Q: What does r²SCAN give for Al2GaSb3 [R3]?
A: The volume is 29.3 Å³ per atom.

Task: estimate the PET-OMat-S (machine-learned potential) result for TiNb5 [C2/m, #12].
Answer: volume 18.1 Å³ per atom

Q: What does r²SCAN+D3(BJ) give for ordered HfS1.5Se0.5 [Pm, #6] ((100) plane strained biaxially by -0.75%)?
A: The volume is 22.9 Å³ per atom.

Task: estimate the r²SCAN result for Mg5ZrPd3Zn3 [Imm2, #44].
Answer: volume 16.9 Å³ per atom

Task: estimate the SevenNet-0 (machine-learned potential) result for HfNiBi [F-43m, #216] ((110) plane strained biaxially by -1.5%).
Answer: volume 20.2 Å³ per atom

Task: estimate the HSE12s result for ordered Sr0.75Ca0.25Br2 [I4/mmm, #139].
Answer: volume 32.9 Å³ per atom

Task: estimate the PBEsol+SOC result for ordered Mg0.75Cd0.25Te [P-4m2, #115].
Answer: volume 33.6 Å³ per atom

Q: What does LDA give for L12 titanium trialuminide [Pm-3m, #221] (under uniaxial strain of -0.5% in the [110] direction)?
A: The volume is 14.9 Å³ per atom.

In experiments on In (I4/mmm), the volume is 26.14 Å³/atom (diffraction).
Task: estimate the WC result for indium [R-3m, #166].
Answer: volume 25.8 Å³ per atom

Task: estimate the SevenNet-0 (machine-learned potential) result for LaRu2GeP [I4mm] (+1% biaxial strain in the (001) plane).
Answer: volume 18.7 Å³ per atom

Task: estimate the PBEsol result for ordered TiSi0.75Ge0.25 [C2/m, #12].
Answer: volume 14.5 Å³ per atom

Q: What does PET-OMat-S (machine-learned potential) give for Ta3NbW2Ag2 [Pmm2, #25]?
A: The volume is 17.7 Å³ per atom.